Formula; Symmetry; Method; Result; measured
CuMn5Ge2O12; #1; DFT (r2SCAN); computed smallest direct gap 0.23 eV; -
Mg(BF4)I; #138; hybrid DFT (HSE06); computed smallest direct gap 5.25 eV; -
CoO(OH); R3m; r2SCAN+rVV10; computed smallest direct gap 1.85 eV; -
Sc(ClO4)(SO4); #42; PBE0; "computed smallest direct gap 6.55 eV; calculated density 2.50 g/cc"; -
LuHfBO5; C2/c; DFT (r2SCAN); computed smallest direct gap 4.77 eV; -
Ca2MnO3; #70; hybrid DFT (HSE06); "computed smallest direct gap 4.43 eV; calculated density 3.97 g/cc"; -
CoMnO4H; #10; DFT (PBE); computed smallest direct gap 0.43 eV; -
MoO3; Pm-3m; DFT (r2SCAN); computed smallest direct gap 1.28 eV; MoO3 (orthorhombic alpha-MoO3, Pnma): smallest direct gap = 3.2 eV (nanostructure, diffuse reflectance spectroscopy)
FeTiO3; #2; r2SCAN+U; computed smallest direct gap 2.06 eV; -
Rb2AgFeF6; #225; r2SCAN+U; computed smallest direct gap 2.12 eV; -
Cs3CoS3; #176; DFT (r2SCAN); computed smallest direct gap 1.36 eV; -
Ba2OClF; #67; hybrid DFT (HSE06); computed smallest direct gap 4.75 eV; -